HSE run on kesterite copper zinc germanium sulfide finished: computed E_g = 2.00 eV; vs measured: band gap = 2.25 eV (single crystal, spectroscopic ellipsometry at room temperature)
r²SCAN run on Lu6Ni16Si7 (Fm-3m) finished: computed E_g = 0.00 eV
r2SCAN+rVV10 run on Ge2As2Se5 (P-3m1) finished: enthalpy of formation = -0.13 eV atom⁻¹
GGA-PBE run on Hf2TiVMo2 (P2221) finished: enthalpy of formation = -0.09 eV atom⁻¹
r2SCAN+D4 run on BiHgO2I (P21/m) finished: computed E_g = 1.98 eV
r²SCAN run on Nb5TcSi2 (I4/mcm) finished: theoretical density = 7.72 g/cm^3, formation energy ΔE_cp relative to the most competing phases = 203 meV/atom, cohesive energy of the solid = 6.36 eV atom⁻¹, N(E_F) = 0.64 per eV per atom
r²SCAN run on lithium thiogallate (I-42d) finished: maximum eigenvalue of the hole effective-mass tensor = 1.10 mₑ, hole DOS mass = 0.97 mₑ, energy separation between the highest and second-highest valence bands at the VBM k-point = 0.17 eV, minimum energy spacing between the highest and second-highest valence bands near the band edge = 0.10 eV
r²SCAN run on WNiOs (Ama2), (100) surface, no spin finished: surface formation energy = 2.86 J m⁻²